{"formula": "KBiO2", "sg": "C2/c, No. 15", "xc": "r2SCAN", "V/N [Å3/atom]": 19, "expt.": "volume 18.92 Å³/atom (diffraction)"}
{"formula": "LiNbO3-type ZnSnO3", "xc": "r2SCAN", "heat of formation [eV atom⁻¹]": -1.7}
{"formula": "HfTi3N", "sg": "Pm-3m, No. 221", "xc": "the RPA on formation and cohesion (on r2SCAN's orbitals)", "remark": "from hcp Ti", "formation energy from exact exchange plus RPA correlation (EXX+RPA) [eV atom⁻¹]": -0.678}
{"formula": "MgIn2Cl4", "sg": "Pbam, No. 55", "xc": "r2SCAN", "ρ [g/cm³]": 3.47, "decomposition energy (negative if stable) [meV/atom]": 4, "cohesive energy per atom [eV atom⁻¹]": 3.16}
{"formula": "CaNbO3(111) surface", "sg": "Pnma, No. 62", "xc": "r2SCAN", "surface energy γ [J/m²]": 1.5}
{"formula": "Y2Fe5Ni3B2", "sg": "P6mm, No. 183", "xc": "r2SCAN", "highest magnetic moment on any atom [μB]": 2.93, "saturation magnetization [T]": 0.00, "magnitude of the spin polarisation P at the Fermi energy [%]": 0.00, "FM stabilisation energy against the most favourable competing order [meV per magnetic atom]": -12}
{"formula": "BaIn2Te2S2", "sg": "C2, No. 5", "xc": "r2SCAN+rVV10", "ρ [g/cm³]": 4.87, "cohesive energy per atom [eV atom⁻¹]": 3.74}
{"formula": "Sr2CdAs2", "sg": "Cmc21, No. 36", "xc": "HSE06", "calculated band gap Eg [eV]": 1.2}
{"formula": "beta-CsBiS2", "sg": "P21/c", "xc": "r2SCAN+rVV10", "ρ [g/cm³]": 5.07, "decomposition energy (negative if stable) [meV/atom]": 30, "cohesive energy per atom [eV atom⁻¹]": 3.27}
{"formula": "Nb5Te4", "sg": "I4/m", "case": "(210) surface", "xc": "r2SCAN", "remark": "perhaps lowered by a distortion", "surface energy γ [J/m²]": 0.4}
{"formula": "ordered Rb0.6Li0.4I", "sg": "Imm2, No. 44", "xc": "r2SCAN+rVV10", "V/N [Å3/atom]": 37}
{"formula": "Nb4GaC2(10-10) surface", "sg": "P63/mmc, No. 194", "xc": "r2SCAN", "work function [eV]": 4.0}